* NaCaCl₃(101̄7) surface (No. 148): r2SCAN+rVV10 (remark: perhaps lowered by a distortion) γ_surf 0.3 J/m²
* ordered Ga₀.₂₅Al₀.₇₅N (No. 6): G0W0 from HSE06 minimum direct energy gap Eg from HSE06-based G₀W₀ 5.83 eV, excess of the smallest direct quasiparticle bandgap over the fundamental one in one-shot GW from HSE06 0.00 eV; vs expt.: Ga0.25Al0.75N (alloy, wurtzite, P63mc): band gap = 5.25 eV (film, 300 K, deep-UV photoluminescence)
* ZnNi₉O₁₀ (No. 2): HSE06 total magnetic moment per atom 0.1 μB/atom
* MnAl₅ (No. 167): r2SCAN heat of formation -0.1 eV atom⁻¹
* CsSn₂(AsO₄)₃ (No. 167): r2SCAN bulk modulus K 100 GPa
* NiThO₃ (No. 62): r2SCAN+U atomic volume 12 Å3/atom
* diamond (C): HSE06 theoretical band gap 5.3 eV; vs expt.: band gap = 5.4 eV (diamond, 300 K)
* Be₂PN₃ (No. 36): r2SCAN+rVV10 modulus of rigidity 195 GPa, Young's modulus E 459 GPa